orthorhombic HfMnAl (Imma), double counting: fixed, bands: pbesol, kelvin: 600 | PBEsol+DMFT at 600 K with a fixed double counting | magnetic-ion contribution to the states at the poorer edge of the DMFT gap (0 if there is no gap or a wide band sets it) 0.00 % | DMFT lasting moment m averaged over the Mn sites 1.92 Bohr magnetons
orthorhombic Li3Ni4Cu (Pmna) | r²SCAN | ρ 6.10 g/cm^3 | E_compound − E_competing phases 41 meV per atom | cohesion energy 3.36 eV atom⁻¹ | DOS(E_F) 0.58 per eV per atom
rhombohedral MnCo3Si4 (R3) | r²SCAN | enthalpy of formation -0.41 eV atom⁻¹
Li2PbO3 (C2/c) | r²SCAN | atomic volume 10.7 Å³ per atom
Ca3AsN (Pnma) | G0W0 from r²SCAN (with r²SCAN's spin-orbit coupling added) | calculated lowest direct G₀W₀ quasiparticle gap including SOC 2.07 eV | calculated energy difference between the lowest direct and fundamental quasiparticle gaps (G₀W₀ including spin–orbit coupling) 0.00 eV
Ti4MoCo (Cmmm) | r²SCAN+DMFT at 600 K with a fixed double counting, paramagnetic | DMFT spectral gap in the paramagnetic state 0.0 eV | DMFT mass renormalization 1.19 | linear specific-heat coefficient γ (DMFT, per f.u.) 26.8 mJ/(mol K²) | largest instantaneous local magnetic moment along one axis from DMFT 1.66 Bohr magnetons | largest long-time local moment (z component, paramagnetic DMFT) 0.19 Bohr magnetons
trigonal CrTa2S6 (P-31m) | r²SCAN | enthalpy of formation -1.02 eV atom⁻¹
Fe2Be (I4/mcm) | r²SCAN | enthalpy of formation -0.06 eV atom⁻¹
tetragonal RhZn4 (I4/m) | r²SCAN | atomic volume 13.6 Å³ per atom
tetragonal YTh2Si2 (P4/mbm) | r²SCAN | enthalpy of formation -0.72 eV atom⁻¹
trigonal HfZr2C3 (P-3m1) | r²SCAN | ρ 8.53 g/cm^3 | E_compound − E_competing phases 3 meV per atom | cohesion energy 7.79 eV atom⁻¹ | DOS(E_F) 0.13 per eV per atom
Mg4TeSe3 (I-42m) | the RPA on formation and cohesion (on r²SCAN's orbitals) | energy of formation from the elements within the RPA -1.41 eV atom⁻¹ | RPA atomization energy per atom 3.26 eV atom⁻¹
Heusler Co2HfAl | r²SCAN | atomic volume 13.7 Å³ per atom
Fe6Ga2Al (C2/m), double counting: fixed, bands: r2scan, kelvin: 600 | r²SCAN+DMFT at 600 K with a fixed double counting, paramagnetic | DMFT spectral gap in the paramagnetic state 0.0 eV | largest long-time local moment (z component, paramagnetic DMFT) 1.88 Bohr magnetons | largest instantaneous local magnetic moment along one axis from DMFT 2.36 Bohr magnetons
monoclinic SrMn4O8 (P21/c) | r²SCAN | ρ 4.80 g/cm^3 | E_compound − E_competing phases 4 meV per atom | cohesion energy 5.17 eV atom⁻¹
cubic NaMgF3 | r²SCAN+rVV10 | atomic volume 11.6 Å³ per atom [experiment: NaMgF3 (Pnma): volume 11.16 Å³/atom (75 K, diffraction)]
tetragonal Fe3Co4Si (I4/mmm) | the RPA on formation and cohesion (on r²SCAN's orbitals) | RPA atomization energy per atom 4.44 eV atom⁻¹
orthorhombic Tb3Cu4Sn4 (114) surface (Immm) | r²SCAN+rVV10 | work function 4.10 eV
triclinic Ca5Y3Mn3Ti5O24 (P1) | r²SCAN (remark: hardly tested for such a crystal) | anisotropy field μ0H_a (r2SCAN) 1.8 T | hardness parameter κ calculated with r2SCAN 1.70 | upper limit of (BH)_max in r2SCAN 19 kJ/m³
LiMgAs (P4/nmm) | r²SCAN+rVV10 | enthalpy of formation -0.75 eV atom⁻¹
cubic Ni7As (Fm-3m) | r²SCAN | magnetic moment per atom 0.49 μB per atom
monoclinic HfSnO4 (11-1) surface (P2/c) | r²SCAN | valence band maximum below the vacuum level 7.20 eV
monoclinic Fe8Co2Cu (C2/m) | r²SCAN | magnetic moment per atom 2.30 μB per atom
NaAl3Si3O11 (P21/c) | r²SCAN | ρ 2.66 g/cm^3 | E_compound − E_competing phases 40 meV per atom | cohesion energy 6.23 eV atom⁻¹